Calculated properties

Neutral Vac_Si in TiBaSi3O9 (space group #188) (silicon chemical potential at its upper limit) was studied in DFT-r2SCAN, where its ΔEf equals 12.2 eV.
Within DFT-r2SCAN, neutral Vac_Y in Y2SrSi3O10 (space group #2) (2i, frac. coords. 0.36 0.75 0.99, μ_Y at the Y-rich limit) is found to have a ΔEf of 15.1 eV.
ThOTe (space group P4/nmm) (on the r2SCAN structure) was studied in G0W0 and the Wannier-Mott model, for the lowest exciton, which may be dark or indirect (remark: it relaxed far from the starting structure; with the binding by the Wannier–Mott model), where its theoretical optical band gap energy equals 1.75 eV. Experimentally, it has an optical gap of 1.45 eV (at an unstated temperature, by optical absorption, on a single crystal).
CsHgBeF6 (space group C2) was studied in r2SCAN shifted to the HSE06 gap, where its refractive index at 589 nm equals 1.48.
Within r2SCAN+rVV10 shifted to the HSE06 gap, BiCaS2F (space group #129) is found to have a direct-transition absorption coefficient α(589 nm) of 28 per μm.
Ca4Bi2Te (space group I-42d) was studied in r2SCAN+rVV10 and r2SCAN, where its polaron effective mass m*p (electron) equals 1.4 m_e.
AgPt2Zr2 (space group #127) was studied in DFT-r2SCAN, where its main component Vzz of the EFG tensor at Pt equals 23.3 ×10²¹ V/m² and its (Vxx − Vyy)/Vzz at the Pt site equals 0.06.
Within DFT-r2SCAN, La3CoGa2 (space group C2/c) is found to have a G of 21.1 GPa, a Young's modulus of 56.1 GPa, a lateral contraction ratio ν of 0.33, a B of 55.1 GPa and a universal anisotropic index of 0.46.
Within G₀W₀@r2SCAN, CuBiOSe (space group #129) (r2SCAN-optimized structure) is found to have a theoretical energy band gap of 1.1 eV. Experiment gives it a band gap of 0.8 eV (ZrSiCuAs type, indirect).
Mg6Sr4F19 (space group #197) (for T = 300 K) was studied in DFT-r2SCAN, where its phonon frequency below which 50% of the heat is carried equals 49 cm^-1 and its phonon frequency below which 90% of the heat is carried equals 343 cm^-1.
the interface between Sb(0001) and BaO-terminated BaTiO3(001) was studied in r2SCAN+rVV10, where its interfacial distance equals 3.64 Å.
AgNiLa4 (space group #11) was studied in DFT-r2SCAN, where its main component Vzz of the EFG tensor at Ni equals 6.42 ×10²¹ V/m², its (Vxx − Vyy)/Vzz at the Ni site equals 0.20, its modulus of the nickel nuclear quadrupole coupling e²Qq/h equals 25.1 MHz, its highest nuclear quadrupole resonance frequency of nickel equals 12.7 MHz, its main component Vzz of the EFG tensor at Ag equals 8.76 ×10²¹ V/m² and its (Vxx − Vyy)/Vzz at the Ag site equals 0.43.
Within DFT-r2SCAN, NbTiZr (space group #24) is found to have a modulus of the titanium nuclear quadrupole coupling e²Qq/h of 15.4 MHz, a highest nuclear quadrupole resonance frequency of titanium of 3.06 MHz, a main component Vzz of the EFG tensor at Nb of 14.6 ×10²¹ V/m², a (Vxx − Vyy)/Vzz at the Nb site of 0.46, a modulus of the niobium nuclear quadrupole coupling e²Qq/h of 113 MHz and a highest nuclear quadrupole resonance frequency of niobium of 18.5 MHz.
Within r2SCAN with HSE06 band edges, Ba_i in BaAs2O6 (space group #15) (at the chemical potential limit most favorable to the defect) (remark: further charges may be stable) is found to have a defect formation energy at the valence band maximum (q = +2) of -0.91 eV, a defect formation energy at the valence band maximum (q = +1) of 2.49 eV and a defect formation energy at the valence band maximum (q = 0) of 4.98 eV.
Ge(110) on top of GaP(110) was studied in r2SCAN+rVV10 (remark: this method missed its lab check), where its conduction band offset ΔEc (positive if lower in the substrate) equals -0.42 eV. When the interface of Ge with GaP is measured, the conduction band offset is 0.77 eV (in size, (110) face, amorphous Ge on GaP(110), photoemission).
Within r2SCAN+U, La3Ni2O6 (space group I4/mmm) is found to have a G of 60.1 GPa, a Young's modulus of 158 GPa, a lateral contraction ratio ν of 0.31, a density of 6.76 g/cm³, a B of 138 GPa and a universal anisotropic index of 1.5.